Computed values

Ca₂OF₂ [Cmmm] (under an applied pressure of 1.5 GPa) was studied in PBE+D3, where its conduction-band effective mass equals 0.62 m_0.
SrVSb2 [I4/mmm] was studied in DFT-PBEsol, where its unit cell dimension a equals 4.188 Å, its unit-cell parameter c equals 23.70 Å, its mass per unit volume equals 6.105 g/cc, its average nearest-neighbor distance ⟨dNN⟩ equals 2.924 Å, its minimum distance from Sb to its nearest neighbors equals 2.715 Å and its distance from Sb to its farthest first-shell neighbor equals 2.962 Å.
the cadmium indium tin oxide CdIn₂SnO₆ [P-6m2] was studied in PBEsol+D3(BJ), where its computed Eg equals 0.00 eV.
CsS₂O₆ [R-3m] was studied in r2SCAN+D4, where its bulk modulus B equals 151 GPa.
LuSmIn₂ intermetallic [Fm-3m] was studied in DFT-PBE (remark: not the ground state), where its mass per unit volume equals 8.374 g/cc, its average nearest-neighbor distance ⟨dNN⟩ equals 3.294 Å, its unit cell dimension a equals 7.607 Å and its average of the 8 shortest interatomic distances from the Sm site equals 3.294 Å.
HfZrS3Se [P3m1] (+1.2% biaxial strain in the (0001) plane) was studied in PBE+D3(BJ), where its mean atomic volume equals 22.7 Å^3/atom.
In the lab, unstrained MoB (MoB type, I41/amd) shows a = 3.11 Å. In the lab, unstrained MoB (α, tetragonal, I41/amd) shows a density of 8.77 g/cm³ (theoretical density). α-MoB (-3.6% equibiaxial strain in (110)) was studied in DFT (LDA), where its unit cell dimension a equals 3.068 Å, its unit-cell parameter c equals 16.22 Å, its mass per unit volume equals 9.302 g/cc, its average nearest-neighbor distance ⟨dNN⟩ equals 2.018 Å, its minimum distance from B to its nearest neighbors equals 1.823 Å and its distance from B to its farthest first-shell neighbor equals 1.823 Å.
As measured, SrTiO3 (Pm-3m) has a volume of 11.91 Å³/atom (diffraction). Within PBE+SOC, the strontium titanium oxide SrTiO₃ [R3m] is found to have a mean atomic volume of 12.3 Å^3/atom.
NiCuIn intermetallic [P3m1] was studied in DFT-PBEsol, where its D(E) averaged from about 0.2 eV below to about 0.2 eV above EF equals 0.520 states/eV per atom.
Within RPBE, the scandium aluminum nitride ScAlN₂ [C2/m] (remark: doubtful: it includes the strain energy of another functional's geometry) is found to have a ΔHf of -1.24 eV per atom.
In experiments on InSb (F-43m), the volume is 33.98 Å³/atom (diffraction). wurtzite InSb was studied in DFT-PBE, where its mean atomic volume equals 36.4 Å^3/atom.
Within DFT (LDA), Al₂PAs [P3m1] (-1% equibiaxial strain in (0001)) is found to have a relative change in the (0001) interplanar spacing of 0.557 %.